DFT results

We ran LDA on Cu2V3 (space group I4/mmm, No. 139) (P = 9 GPa) and found that its density of states within about 0.2 eV of the Fermi energy is 0.685 states/eV per atom.
When Al5C3N (space group P63mc, No. 186) ((0001)-plane biaxial strain: +1%) is calculated with r2SCAN, the mean atomic volume is 11 Å^3/atom. When unstrained Al5C3N (P63mc) is measured, the volume is 11.22 Å³/atom (diffraction).
When InBP2 (space group Pmc21) is calculated with PBEsol, the mean atomic volume is 17 Å^3/atom.
We ran r2SCAN+SOC on Cd4LaY (space group F-43m) and found that its E_form is -0.4 eV per atom.
We ran PET-OMAD-S+D3(BJ) (machine-learned potential) on VAg3SSe3 (space group R3m, No. 160) and found that its incompressibility is 29 GPa.
We ran SCAN on MoIrRuNb (space group Pmmm, No. 47) (constrained to the NbRuIrCo lattice) and found that its density of states within about 0.2 eV of the Fermi energy is 0.849 states/eV per atom and its average electron speed at the Fermi level is 6.253 10⁵ m/s.
We ran PBEsol on Fr2CuAgTiS4 (space group C222) (+2% uniaxial strain along [010], other dimensions held) and found that its calculated bandgap is 1.5 eV.
We ran optPBE-vdW on chalcopyrite AlAgSe2 and found that its calculated bandgap is 1.1 eV. As measured, AlAgSe2 (I-42d) has a band gap of 2.55 eV (chalcopyrite).
When In3Cu6Nb2Ta (space group Cmmm, No. 65) is calculated with HSE06, the E_form is 0.1 eV per atom.
When Cu2InPd3 (space group P-3m1, No. 164) is calculated with r2SCAN, the phonon-induced electrical resistivity parallel to the basal plane at 300 K is 8.808 μΩ cm, the ρ_c (phonon-limited, 300 K) is 8.997 μΩ cm, the total EPC strength λ is 0.262 and the electronic mean free path ℓ at 300 K is 13.34 nm.
When Ca3BaH4N4 (space group I4mm, No. 107) is calculated with PBE0 (remark: doubtful: it includes the strain energy of another functional's geometry), the formation energy referenced to the I4mm phases of BaHN and CaHN is 52.76 meV/atom.
We ran PBEsol on Ga2Ti3Zr3P (space group P-62m, No. 189) (remark: without LO-TO splitting) and found that its highest Γ-point phonon frequency is 409 cm⁻¹.
When RuLa (space group Pm-3m, No. 221) is calculated with PBEsol, the total EPC strength λ is 1.383 and the electronic mean free path ℓ at 300 K is 2.597 nm.
When VF2Cl2 (space group P2/c) (at 1.5 GPa) is calculated with HSE06+D3(BJ), the magnetization M is 0.2 μ_B/atom.
When AgAuMg6 (space group I4/mmm, No. 139) is calculated with HISS+SOC, the mean atomic volume is 20 Å^3/atom.
When Ta2ZnC (space group R3m) is calculated with HSE06, the E_form is -0.5 eV per atom.
We ran HSEsol on GaHfSc2 (space group P4/mmm, No. 123) (remark: without LO-TO splitting) and found that its highest Γ-point phonon frequency is 212 cm⁻¹.
We ran HSE06 on InPbCsCl6 (space group P312, No. 149) (under uniaxial strain of -2.4% in the [11-20] direction) (remark: without LO-TO splitting) and found that its highest Γ-point phonon frequency is 262 cm⁻¹.
When WB2 (space group Pmmn) is calculated with PET-OMAD-S (machine-learned potential), the E_form is -0.4 eV per atom.
When SnMoS4 (space group I-4, No. 82) is calculated with SOGGA11-X (remark: doubtful), the calculated direct band gap is 1.152 eV.
We ran HSE06 on BiK2OF5 (space group I4mm, No. 107) and found that its mean atomic volume is 20 Å^3/atom.
We ran PET-MAD-S 1.6 (machine-learned potential) on Zn2Be2STe3 (space group Pmm2, No. 25) and found that its mean atomic volume is 23 Å^3/atom.
We ran PBEsol on ordered Hf0.5Zr0.5Hg (space group P4mm, No. 99) and found that its E_form is -0.1 eV per atom.
We ran PBEsol on ordered In2S2.5Te0.5 (space group C2/m, No. 12) (remark: without LO-TO splitting) and found that its highest Γ-point phonon frequency is 325 cm⁻¹.